Formula  Symmetry  System  Method  Result  expt.
C7H9NO6S  P-1  at 1.5 GPa  r2SCAN+D3(BJ)  length of lattice vector a 4.932 Å; b-axis lattice constant 7.241 Å; c-axis lattice parameter 11.73 Å; ρ 1.876 g/cm³; mean nearest-neighbour (NN) spacing 1.161 Å; shortest bond length from S to its first coordination sphere 1.447 Å  C7H9NO6S (P-1): a = 5.206, b = 7.577, c = 11.837 Å (single crystal, 293 K, single-crystal X-ray diffraction, on the paper's own axes)
monoclinic Ti3Co2Ni  C2/c  uniaxial strain ε = -2.25% along [001]  r²SCAN  length of lattice vector a 4.949 Å; b-axis lattice constant 13.67 Å; c-axis lattice parameter 4.836 Å; ρ 6.748 g/cm³; mean nearest-neighbour (NN) spacing 2.437 Å; shortest bond length from Ni to its first coordination sphere 2.423 Å  -